First-principles data

crystal; space group; system; functional; result; experiment
Sn3O4F4; P-4m2; -; DD-RSH-CAM with spin-orbit coupling; computed band gap E_g 5.84 eV; -
HfW2O8; P213; -; DFT-PBEsol; formation energy -2.52 eV/atom; -
orthorhombic F2InLiO; #62; -; r2SCAN+rVV10; bulk modulus B_0 72 GPa; -
triclinic CrN33O15TiZr30; #1; -; DFT-r2SCAN; formation energy -2.29 eV/atom; -
tetragonal vanadium(V) oxide; #85; neutral O vacancy, under oxygen-rich conditions; DFT-r2SCAN; E_form 2.18 eV; -
rhombohedral IrO6Sr4; #167; -; DFT-r2SCAN; bulk modulus B_0 106 GPa; -
T′-La2CuO4; I4/mmm; -; DFT-r2SCAN; magnetic moment per atom 0.00 μB per atom; -
orthorhombic Ga2O5Ti; #62; -; DFT-r2SCAN; "density 4.54 g/cc; decomposition energy ΔE_d (compound minus competing phases) 105 meV per atom; crystal binding energy relative to isolated atoms 5.49 eV/atom"; -
cubic silicon diselenide; #217; -; DFT-HSE06; computed band gap E_g 3.63 eV; SiSe2 (phase not stated): band gap = 2.4 eV
fluorite-type cobalt disilicide; #225; -; DFT-r2SCAN; r.m.s. velocity on the Fermi surface 7.98 10⁵ m/s; -
rhombohedral Ga3Ge3HLiNa3O13; #161; -; DFT-r2SCAN; "self-trapping energy for holes 1.00 eV; hole polaron level above the VBM 2.13 eV"; -
orthorhombic ordered Ge0.0625Si0.9375C; #25; -; r2SCAN+rVV10; magnetic moment per atom 0.00 μB per atom; -
BaThSc2Ge2N; P4/nmm; -; DFT-r2SCAN; computed band gap E_g 0.00 eV; -
hexagonal Ge3Sc3Ti2; #193; -; DFT-r2SCAN; "modulus of rigidity (G) 80 GPa; E-modulus 189 GPa"; -
orthorhombic lanthanum dititanate; #36; -; r2SCAN+U; "density 5.77 g/cc; decomposition energy ΔE_d (compound minus competing phases) 7 meV per atom"; La2Ti2O7 (monoclinic layered perovskite, P21): density = 5.78 g/cm³ (theoretical density from unit cell)
orthorhombic ordered In1.5Ga0.5O3; #33; -; DFT-HSE06; formation energy -1.68 eV/atom; -
Ta7Ni18Pd3; P21/m; -; DFT-r2SCAN; formation energy -0.32 eV/atom; -
trigonal B7Ir3N7Na2Pt3Te12Tl; #143; -; r2SCAN+rVV10; exfoliation energy per unit area 25.1 meV/Å²; -
tetragonal O3SnTi; #86; -; r2SCAN+U; volume 14.7 Å3/atom; -
MgPd7Si2; I4/mmm; -; DFT-r2SCAN; magnetic moment per atom 0.00 μB per atom; -
Ag2HgSiSe3S; Cm; -; r2SCAN+rVV10; "modulus of rigidity (G) 11 GPa; E-modulus 31 GPa"; -
WMoO6; P-1; -; r2SCAN+U+rVV10; "density 6.16 g/cc; decomposition energy ΔE_d (compound minus competing phases) 0 meV per atom"; -
PbSnNb2S4; R-3m; -; r2SCAN+rVV10; formation energy -1.01 eV/atom; -
orthorhombic molybdenum digermanide; #62; -; DFT-r2SCAN; volume 15.7 Å3/atom; volume = 15.65 Å³/atom (diffraction)